Computed values

Formula  Space group  System  lab value  Theory  Result
EuRh2  Fd-3m, No. 227  -2.4% biaxial strain in the (001) plane  unstrained EuRh2 (Fd-3m): volume 17.73 Å³/atom (diffraction)  BEEF-vdW  volume per atom 19 Å^3/atom
SnTeS4  P-1, No. 2  +1% biaxial strain in the (100) plane, other dimensions held  -  r2SCAN+D3(BJ)  computed bandgap energy 1.1 eV
C6H4BrNO  P21/c, No. 14  at 6 GPa  C6H4BrNO (P21/c) at ambient pressure: volume 12.52 Å³/atom (290 K, diffraction)  r2SCAN+D3(BJ)-ATM  volume per atom 9 Å^3/atom
Ba2PtAl  R3m  -  -  r2SCAN  density of states within about 0.2 eV of the Fermi energy 1.032 states/eV per atom; mean Fermi speed 2.843 10⁵ m/s
Pb4Hg2Se3Te3  Cm  at 1.5 GPa  -  r2SCAN  density of states within about 0.4 eV of the Fermi energy 0.182 states/eV per atom
TiVNbN3  P3m1, No. 156  -  -  PBEsol  volume per atom 9 Å^3/atom
AgInSb  R3m, No. 160  -  -  r2SCAN+rVV10  density of states within about 0.2 eV of the Fermi energy 0.367 states/eV per atom; mean Fermi speed 11.05 10⁵ m/s
MgV3N  Pm-3m, No. 221  on the lattice of MgTi3N  -  LDA  density of states within about 0.2 eV of the Fermi energy 1.737 states/eV per atom; largest local spin magnetic moment μ_spin 0.000 μ_B